PBEsol predicts that Ru2BC (P-6m2, #187) (superlattice period 4 + 4) has a theoretical E_gap of 0.00 eV.
HSE06 gives Fe2TiSi (Fm-3m) a calculated density of 7.019 g cm⁻³, an average nearest-neighbor distance of 2.434 Å, an a of 5.621 Å and an average nearest-neighbor distance around Si (CN = 8) of 2.434 Å. When Fe2TiSi (Fm-3m) is measured, a = 5.72 Å (film, X-ray diffraction).
OFR2 predicts that Hf2NiCu3AlGa (P3m1) (1 + 1 superlattice) has a density of electronic states g(E) within roughly 0.4 eV on either side of the Fermi level of 0.447 states/eV per atom.
rVV10 predicts that Ni4Au (Immm, #71) has a density of electronic states g(E) within roughly 0.4 eV on either side of the Fermi level of 1.491 states/eV per atom, a spin polarisation near the Fermi level of -56.72 % and a highest spin moment of any atom of 0.605 Bohr magnetons.